| Compound | Space group | System | Method | Remark | Result | expt. |
|---|---|---|---|---|---|---|
| Ba$_2$SrTi$_3$O$_9$ | P3m1, #156 | (001) in-plane biaxial strain of +1.5%, no out-of-plane cell relaxation | GGA-PBE | doubtful: the cells may differ in a second way, such as a distortion that only some of them made, so their differences needn't come from the stated change | mean distance to the nearest neighbour 2.044 Å; shortest distance from Sr to its first shell of neighbours 2.674 Å; longest distance from Sr to its first shell of neighbours 3.128 Å | - |
| Mo$_4$S$_3$Te$_5$ | Cm, #8 | uniaxial strain ε = -1.2% along [010] | optB88-vdW | - | electron effective mass 0.67 electron masses | - |
| Ru$_4$Pt$_2$NiAl$_7$ | P4mm, #99 | uniaxial strain ε = -1.6% along [110] | GGA-PBEsol | - | volume 13.2 Å³ per atom | - |
| LuInGa2O6 | P-3m1 | on the lattice of ScInGa2O6 | SevenNet-l3i5 (machine-learned potential) | without LO-TO splitting | highest zone-center phonon 658 cm⁻¹ | - |
| Ag2V3S6Te | P-62m | - | PET-OMat-S (machine-learned potential) | - | volume 18.0 Å³ per atom | volume = 17.74 Å³/atom (293 K, diffraction) |
| K2MgPbO4 | F-43m | - | HSE06@PBE | - | theoretical smallest direct gap 2.734 eV | - |
| Al$_4$SbN$_3$ | Cm, #8 | - | GGA-PBEsol | - | volume 14.8 Å³ per atom | - |
| Hf$_2$Zr$_2$CN$_3$ | R3m, #160 | uniaxial strain ε = +3% along [0001] | PET-OMat-S (machine-learned potential) | - | volume 12.3 Å³ per atom | - |
| NbMoS$_2$Se$_2$ | P3m1, #156 | - | optB88-vdW | doubtful: it includes the strain energy of another functional's geometry | formation energy -0.91 eV per atom | - |
| Ga$_5$AlP$_6$ | C222, #21 | biaxially strained by +2.4% in the (001) plane | GLLB-SC | - | hole mass (harmonic mean over directions) 0.269 m_e | - |
| anatase TiO2 | I41/amd | +1.5% biaxial strain in the (100) plane | Buckingham (force field) | - | energy relative to the unstrained cell 5.932 meV/atom; mean in-plane stress, positive in tension 5.377 GPa | - |
| SrScCuS3 | Cmcm | on the lattice of SrLuCuS3 | AM05 | - | hole mass (harmonic mean over directions) 0.558 m_e | - |
| Zr2SSeTe2 | No. 156 | +6.75% shear strain between [11-20] and [1-100] | PBE+D3(BJ) | - | density of states within about 0.2 eV of the Fermi level 0.224 states/eV per atom; energy relative to the unstrained cell 12.26 meV/atom; shear stress 2.229 GPa | - |
| ZrNb$_3$N$_4$ | R$\bar{3}$m, #166 | - | PET-MAD-S 1.6 (machine-learned potential) | - | elastic constant C44 159.3 GPa; Poisson's ratio (Hill average) 0.338; longitudinal speed of sound in a polycrystal 6.679 km/s; transverse speed of sound in a polycrystal 3.307 km/s; elastic Debye temperature 495.0 K | - |
| rhombohedral perovskite BiAlO$_3$ | - | biaxially strained by +2% in the (0001) plane | GGA-PBEsol | - | strain normal to the (0001) plane -0.849 % | - |
| NdFeSi | P4/nmm, #129 | (001) in-plane biaxial strain of -4.5%, no out-of-plane cell relaxation | GGA-PBE | doubtful | magnetic moment 0.96 μB per atom | unstrained NdFeSi (PbFCl type, P4/nmm): saturation moment per atom = 0.467 μB |